Simulation summary

Compound  Space group  Functional  Computed band gap [eV]  experimental value
KBa₂CuO₄  I4/mmm, tetragonal  DFT-r2SCAN  1.58  -
Fe(OH)₂F  Cc, monoclinic  DFT-HSE06  4.01  -
BaGa₂Sb₂O₇  R32, rhombohedral  DFT-HSE06  4.38  -
LiBeP  Pnma, orthorhombic  LAK  1.87  -
RbAuCl₄  C2/c, monoclinic  DFT-HSE06  3.18  optical gap = 2.37 eV (layered ABX4 type, monoclinic, powder absorption spectroscopy)
LiFe₃O₅  P2₁, monoclinic  r2SCAN+U  2.26  -
stannite Cu2CdSnSe4  I-42m  HSE06 with spin-orbit coupling  0.56  band gap = 0.96 eV (tetragonal)
Cs2ZrSb2  Ibam  DFT-HSE06  0.82  -